[r²SCAN] Ba2MnTeO6 (space group Fm-3m), -1.5% biaxial strain in the (001) plane (remark: not the ground state): highest spin moment of any atom = 4.308 Bohr magnetons, E_strained − E_unstrained = 4.106 meV/atom, average in-plane normal stress (+ tensile, − compressive) = -3.268 GPa [measured: unstrained Ba2MnTeO6 (Fm-3m): ordered moment 4.34 μB (for Mn, 2.1 K, neutron powder diffraction)]